Ga2AlAs2Sb (I-4m2) was studied in PBEsol+D3(BJ), where its volume equals 24.1 Å³ per atom.

Within GGA-PBE, cobalt diarsenide (CoAs2) (#58) (+1% strain applied along the [100] axis) is found to have a volume of 15.8 Å³ per atom. Measurements on unstrained CoAs2 (P21/c) find a volume of 15.42 Å³/atom (diffraction).

Within r²SCAN, ZnGa2PbO6 (#187) is found to have a volume of 11.9 Å³ per atom.

CdVAsO6 (P-1) was studied in LDA, where its volume equals 11.3 Å³ per atom.

MnFePdNi (#99) was studied in LDA (remark: doubtful: it relaxed to a cell whose proportions differ from the given one's by over 8%), where its volume equals 11.5 Å³ per atom.

Within LDA, In5SbAs4 (#160) is found to have a volume of 28.8 Å³ per atom.

HFeS2 (#63) was studied in LDA (remark: doubtful), where its volume equals 12.9 Å³ per atom.

WMo3N4 (#164) (-1% strain applied along the [1-100] axis) was studied in PET-MAD-S 1.6 (machine-learned potential), where its volume equals 9.9 Å³ per atom.

titanium(III) nitride (TiN) (6 GPa) was studied in GGA-PBEsol, where its volume equals 9.2 Å³ per atom. Experiment gives TiN (Fm-3m) at ambient pressure a volume of 9.51 Å³/atom (diffraction).

Within RPBE, SnZnTe2 (R-3m) is found to have a volume of 29.1 Å³ per atom.

Within GGA-PBEsol, Ti2Fe4SnC (R-3m) is found to have a volume of 11.5 Å³ per atom.

Within PBE+D3(BJ), Bi2SeTe2 (R-3m) is found to have a volume of 31.7 Å³ per atom.

InAlO3 (#146) was studied in SevenNet-l3i5 (machine-learned potential), where its volume equals 11.6 Å³ per atom.

Within PET-OMat-S (machine-learned potential), delta2-molybdenum mononitride (-0.8% (10-10) biaxial strain) is found to have a volume of 10.0 Å³ per atom. As measured, unstrained MoN (P63mc) has a volume of 10.01 Å³/atom (diffraction).

KLiNb2O6 (R32) was studied in SevenNet-l3i5 (machine-learned potential), where its volume equals 12.6 Å³ per atom.

AlVGe2 (R3m) was studied in revPBE, where its volume equals 17.6 Å³ per atom.

PbSn2Se3 (#164) (-4.5% strain applied along the [0001] axis) was studied in GGA-PBEsol, where its volume equals 26.6 Å³ per atom.

Within PET-MAD-S 1.6+D3(BJ) (machine-learned potential), Bi2Sb4Se2Te7 (#12) (+2.4% strain applied along the [010] axis) is found to have a volume of 32.5 Å³ per atom.

Within GGA-PBE, Ti2NbVSe8 (#47) is found to have a volume of 22.8 Å³ per atom.

Within PET-OMat-S (machine-learned potential), Cd3ZnS4 (#156) is found to have a volume of 24.7 Å³ per atom.

Within LDA, Cs2Pb2Cl3Br3 (#8) is found to have a volume of 36.4 Å³ per atom.

Within rVV10, Co2Au3In3 (#156) (+1.5% strain applied along the [0001] axis) is found to have a volume of 21.6 Å³ per atom.

Within GGA-PBE, Hg2SSe (#115) is found to have a volume of 28.9 Å³ per atom.

KNaH4N2 (#6) (3 GPa) was studied in PET-OMat-S (machine-learned potential), where its volume equals 10.8 Å³ per atom.

HgZn3S3Se (#156) was studied in MACE-MPA-0 (machine-learned potential), where its volume equals 22.7 Å³ per atom.

Within GGA-PBEsol, CSi7 (#25) (2 GPa) is found to have a volume of 16.8 Å³ per atom.

Within GGA-PBEsol, tetracobalt nitride (Co4N) (#215) is found to have a volume of 10.0 Å³ per atom.

Al3GaAs4 (#215) was studied in GFN1-xTB (tight binding), where its volume equals 22.2 Å³ per atom.

gallium mononitride (GaN) (-1.5% (11-20) biaxial strain) was studied in MACE-MPA-0+D3(BJ) (machine-learned potential), where its volume equals 11.2 Å³ per atom. As measured, unstrained GaN (P63mc) has a volume of 11.52 Å³/atom (diffraction).

NaInB2C2 (#164) (3 GPa) was studied in MACE-MPA-0 (machine-learned potential) (remark: doubtful: it relaxed to a cell whose proportions differ from the given one's by over 8%), where its volume equals 11.6 Å³ per atom.

Within r²SCAN, MgZnCd2O4 (#36) is found to have a volume of 14.0 Å³ per atom.

Within PET-OMAD-S (machine-learned potential), Ta2WMoP4 (#25) is found to have a volume of 14.8 Å³ per atom.